Calculated properties

NbN (space group P63mc) | r2SCAN | volume 13.1 Å3/atom [measured: NbN (Fm-3m): volume 10.57 Å³/atom (diffraction)]
Ba$_{3}$CaTa$_{2}$O$_{9}$ (barium calcium tantalate) (space group P6$_{3}$/mmc) | r2SCAN | volume 15.6 Å3/atom
Y3AlAs4 (space group P3m1), at 8 GPa | PET-OMAD-S (machine-learned potential) (remark: doubtful: the cell's symmetry or starting geometry may have kept it from a lower structure) | volume 25.0 Å3/atom
Cd2Ta2O7 (space group Fd-3m) | MACE-MPA-0 (machine-learned potential) | volume 13.3 Å3/atom [measured: volume 12.71 Å³/atom (diffraction)]